W4Pt (R-3m, rhombohedral) | PET-MAD-S 1.6 (machine-learned potential) | compression modulus: 280 GPa
BaSrO4 (Amm2, orthorhombic) | PBE0-1/3 | mean atomic volume: 19.2 A^3/atom
Mg3Zn3S2Se2Te2 (P1, triclinic) | DFT (PBEsol) | E_form: -0.85 eV per atom
Mg4Se3Te (Cm, monoclinic), uniaxial strain ∥ [010]: +1% | r2SCANh+SOC | calculated Eg^dir: 3.068 eV
AuAsSe (Cm, monoclinic) | r2SCAN+D3(BJ) | mean atomic volume: 21.2 A^3/atom
MgCd3S2Se2 (R3m, rhombohedral), -1% biaxial strain parallel to (0001) | DFT-LDA | mean atomic volume: 20.0 A^3/atom
RbNaZn2P2 (P4mm, tetragonal) | DFT (PBEsol) | lowest q = 0 optical phonon frequency ν_opt (minus sign if imaginary): 76.06 cm^-1
Pt2NiGa (P4/mmm, tetragonal), shear strain of +4.5% between the [001] and [100] directions | MACE-MPA-0 (machine-learned potential) (remark: without LO-TO splitting) | highest phonon wavenumber at q = 0 (without LO–TO splitting): 216 cm^-1
InAlPSb (R3m, rhombohedral), -3.6% biaxial strain parallel to (0001) | r2SCAN meta-GGA | mean atomic volume: 25.9 A^3/atom
SbB3N4 (P-4m2, tetragonal) | r2SCAN+D3(BJ) | density of states within about 0.2 eV of the Fermi energy: 0.161 states/eV per atom
Na2HgSiS4 (I-42m, tetragonal), uniaxial strain ∥ [110]: -3% | HSE06 hybrid DFT | cell length a: 5.459 Å | c-axis length: 12.90 Å | volumetric mass density: 3.483 g/cc | mean nearest-neighbour distance: 2.328 Å | shortest Na–neighbor distance in the first coordination shell: 2.716 Å | maximum first-shell Na–neighbour separation r_max: 2.717 Å
V2TiReS8 (Pmm2) | PBEsol+DMFT | largest persistent d-electron local moment in the paramagnet: 0.652 Bohr magnetons | largest equal-time local magnetic moment of any d shell: 1.834 Bohr magnetons | QP mass enhancement: 1.542
LaAg2Al2 (I4/mmm, tetragonal) | DFT-LDA | density of states within about 0.2 eV of the Fermi energy: 0.588 states/eV per atom
BaMn2Bi2 (I4/mmm, tetragonal), pressurized to 0.5 GPa | r2SCAN meta-GGA | mean atomic volume: 29.6 A^3/atom
Zn3InGaO6 (R3m) | MACE-MPA-0 (machine-learned potential) | mean atomic volume: 12.3 A^3/atom
La2AgCu (Amm2) | HSE06 hybrid DFT (remark: without LO-TO splitting) | highest phonon wavenumber at q = 0 (without LO–TO splitting): 129 cm^-1
Pt2Pd2Zn (Immm, orthorhombic) | r2SCAN meta-GGA | density of states within about 0.2 eV of the Fermi energy: 0.947 states/eV per atom
Mo5CuAl2 (P-4m2, tetragonal) | SevenNet-0 (machine-learned potential) | elastic tensor component C44: 51.59 GPa | Poisson's ratio from the Hill-averaged bulk and shear moduli: 0.341 | longitudinal acoustic velocity (polycrystalline average): 6.002 km s⁻¹ | vt (polycrystal): 2.946 km s⁻¹ | Debye temperature from elastic wave velocities: 398.3 K
cubic ReO3 (Pm-3m, cubic), uniaxial strain ∥ [111]: +0.5% | WC | mean atomic volume: 13.3 A^3/atom [experimental value: unstrained ReO3 (Pm-3m): volume 13.02 Å³/atom (diffraction)]
ScAlO3 (R-3c) | DFT-LDA | average electron effective mass: 2.19 m_0
TiAuZnAl (Pmmm, orthorhombic) | HSE06 hybrid DFT (remark: without LO-TO splitting) | highest phonon wavenumber at q = 0 (without LO–TO splitting): 334 cm^-1
KAg3ZrSe4 (P-43m, cubic), uniaxial strain ∥ [110]: +1.6% | AM05 | mean atomic volume: 29.5 A^3/atom
Sb4Se3 (R-3m, rhombohedral), uniaxial strain ∥ [1-100]: +1% | r2SCAN+D3(BJ) | mean transverse strain ε_trans: -0.448 %
MgRuZn (Imma) | PET-OMat-S (machine-learned potential) | lowest q = 0 optical phonon frequency ν_opt (minus sign if imaginary): 76.83 cm^-1
InSnGaF6 (P3, trigonal) | rVV10 | calculated Eg^dir: 3.009 eV
TaW2Nb (C2/m) | r2SCAN meta-GGA | average nearest-neighbor distance at the 8-coordinate Nb site: 2.793 Å
HfPt2SSe5 (P3m1, trigonal) | r2SCAN+D3(BJ) | mean atomic volume: 22.2 A^3/atom
CdGaAlSSe3 (P1, triclinic) | WC | average electron effective mass: 0.18 m_0
Na2TlInBr4 (P2/m, monoclinic), uniaxial strain ∥ [100]: +3% | DFT (PBEsol) | mean atomic volume: 30.7 A^3/atom
Mg3ZnO4 (Pmmm, orthorhombic), pressurized to 12 GPa | PET-MAD-S 1.6 (machine-learned potential) | κl,avg (300 K): 31.58 W/m·K | average κL at 300 K (isotopically pure): 33.55 W/m·K
β-Ga2O3, -2.4% biaxial strain parallel to (100) | HSE06 hybrid DFT | calculated band gap Eg: 4.32 eV [experimental value: unstrained Ga2O3 (β, C2/m): band gap 4.7 eV (approximate)]
SrPbF6 (Fm-3m, cubic), in the SrThF6 lattice | r2SCAN meta-GGA | mean nearest-neighbour distance: 2.159 Å | average nearest-neighbor distance at the 6-coordinate Pb site: 2.103 Å